| compound | symmetry | system | method | result | experimental value |
|---|---|---|---|---|---|
| KNb2CS2 | P-3m1 | - | DFT-r2SCAN | ρ 4.89 g/cm3; energy above the convex hull of competing phases 61 meV/atom; cohesive energy E_c 5.65 eV atom⁻¹; N(E_F) 0.21 per eV per atom | - |
| AgAuSe4 | P21/m | neutral Se vacancy, Se-rich | r²SCAN+rVV10 | formation energy 1.4 eV | - |
| monoclinic HgPdO2 | C2/m, #12 | - | DD-r²SCANH with spin-orbit coupling | DD-r2SCANH minimum direct gap minus fundamental gap 0.67 eV | - |
| Zn3N2 | Ia-3 | - | DFT-HSE06 | theoretical lowest direct bandgap 0.88 eV; ρ 6.44 g/cm3; energy above the convex hull of competing phases 67 meV/atom | density = 6.4 g/cm³ (cubic, X-ray); Zn3N2 (cubic anti-bixbyite, Ia-3): band gap = 1.15 eV (film, optical transmittance and reflectance) |
| trigonal Hf8Tl2Al2N5 | P-3m1, #164 | - | DFT-PBEsol | ρ 12.44 g/cm3; energy above the convex hull of competing phases 33 meV/atom; N(E_F) 0.25 per eV per atom | - |
| orthorhombic BiIn2O2F5 | Pnma, #62 | hydrogen in an interstitial position (H_{i}) | the study of a defect in DD-RSH-CAM (with r²SCAN+rVV10's lattice and size correction) | DD-RSH-CAM defect formation energy of the +1 hydrogen interstitial at the valence band edge (relative to gaseous H2) -4.24 eV | - |
| hexagonal LiCaAs | P6_3/mmc, #194 | - | r²SCAN+rVV10 | energy above the convex hull of competing phases 27 meV/atom | - |
| Sc2TiN3 | P-3m1 | - | DFT-r2SCAN | formation energy -2.1 eV atom⁻¹ | - |
| CaPbZnGa2GeO8 | Pc | - | r²SCAN+U, scaled to measurement | Mn²⁺ emission energy (r2SCAN+U) 2.21 eV | - |
| InVO4 | Cmcm | - | DFT-HSE06 | theoretical lowest direct bandgap 4.83 eV; ρ 4.67 g/cm3; energy above the convex hull of competing phases -27 meV/atom | InVO4 (phase not stated): density = 4.61 g/cm³ (crystalline phase) |
| trigonal Zr6C5Sb2 | P-3m1, #164 | - | DFT-r2SCAN | ρ 6.43 g/cm3; energy above the convex hull of competing phases 20 meV/atom; cohesive energy E_c 6.84 eV atom⁻¹; N(E_F) 0.15 per eV per atom | - |
| tetragonal CuMg2InTe4 | I-4, #82 | - | derived from HSE06, and from the study of doping limits (r²SCAN+rVV10, against HSE06's band edges) | doping-limit window width 0.72 eV | - |